Computed values

r2SCAN run on AgIr₇ intermetallic [No. 123], -1% (110) biaxial strain (remark: without LO-TO splitting) finished: highest zone-center phonon = 211 cm⁻¹
PET-OMat-S (machine-learned potential) run on V₆Mo₃MnCr₂ intermetallic [No. 65] finished: lowest optical phonon at the zone centre (negative if imaginary) = 144.6 cm⁻¹
HSE06 run on barium iridium silicide BaIr₂Si₂ [No. 139] finished: density of states within about 0.2 eV of the Fermi level = 0.185 states/eV per atom
mBEEF run on Cd₂PbS₂Te [No. 44] finished: volume = 31.3 Å³ per atom
optB88-vdW run on CGe₂Pb₂Ta [No. 119] finished: volume = 23.6 Å³ per atom
optB86b-vdW run on As₃In₅P₂ [No. 119] finished: volume = 27.7 Å³ per atom
mBEEF run on platinum aluminum silicide PtAl₄Si [No. 123] finished: density of states within about 0.2 eV of the Fermi level = 0.258 states/eV per atom
PET-OMAD-S (machine-learned potential) run on BrClHNa [No. 8], +0.75% (100) biaxial strain finished: volume = 25.7 Å³ per atom
r2SCAN run on lanthanum silver cadmium antimonide LaAgCdSb₂ [No. 156], [11-20]–[1-100] shear strain: +3% finished: energy relative to the unstrained cell = 2.551 meV/atom, shear stress = 0.944 GPa
r2SCAN run on IGZO [No. 160], uniaxially strained by -3% along [11-20] finished: mean transverse strain = 1.032 %
MACE-MPA-0 (machine-learned potential) run on Ge₃Si₄Sn [No. 8] finished: lowest optical phonon at the zone centre (negative if imaginary) = 60.26 cm⁻¹
r2SCAN+D4 run on Al₃AsNP [No. 156] finished: formation energy = -0.63 eV per atom
r2SCAN run on InTaO4 [C2/m] finished: volume = 14.2 Å³ per atom; vs measured: InTaO4 (P2/c): volume 11.98 Å³/atom (diffraction)
r2SCAN run on SSeSr₂ [No. 123], -2.25% biaxial (110) strain at constant perpendicular cell length finished: mean distance to the nearest neighbour = 3.014 Å, shortest distance from S to its first shell of neighbours = 3.014 Å, longest distance from S to its first shell of neighbours = 3.083 Å
r2SCAN run on yttrium niobate [No. 14] (remark: without LO-TO splitting) finished: highest zone-center phonon = 818 cm⁻¹; vs measured: YNbO4 (M fergusonite (monoclinic), C2/c): highest zone-centre phonon 832 cm⁻¹ (Raman-active modes only, Raman spectroscopy)
PET-MAD-S 1.6 (machine-learned potential) run on F₄GeMg [No. 38] (remark: without LO-TO splitting) finished: highest zone-center phonon = 431 cm⁻¹
r2SCAN run on As₄Ge₂K₃Rb [No. 8], uniaxially strained by +2% along [100] (remark: doubtful) finished: mean electronic relative permittivity = 6.013, long-wavelength refractive index (mean over directions) = 2.452
r2SCAN+D3(BJ) run on BrCN [No. 59], pressurized to 6 GPa finished: volume = 16.5 Å³ per atom
HSEsol run on face-centered cubic ruthenium metal finished: calculated band gap = 0.00 eV; vs measured: Ru (P63/mmc): band gap 0 eV (a metal, no gap)
r2SCAN-L run on Cd₅Hg₂S₆Se [No. 44] (remark: doubtful: it includes the strain energy of another functional's geometry) finished: formation energy = -0.60 eV per atom
r2SCAN-L run on C₂Ge₃Sn [No. 156], pressurized to 2.5 GPa finished: density of states within about 0.2 eV of the Fermi level = 0.119 states/eV per atom
PBEsol run on platinum germanide Pt₂Ge [No. 139] finished: resistivity from phonons at 300 K (in the basal plane) = 7.023 μΩ cm, resistivity from phonons at 300 K (along c) = 4.596 μΩ cm, electron-phonon coupling constant λ = 0.276, electrons' mean free path at 300 K = 23.24 nm
PBEsol run on dicobalt nitride [No. 58], [001]–[100] shear strain: +1.8% finished: lowest optical phonon at the zone centre (negative if imaginary) = 110.4 cm⁻¹
PET-OMAD-S (machine-learned potential) run on Pt2Mo-type MoNi2 [Immm], -4.5% biaxial strain in the (001) plane, other dimensions held (remark: without LO-TO splitting) finished: highest zone-center phonon = 316 cm⁻¹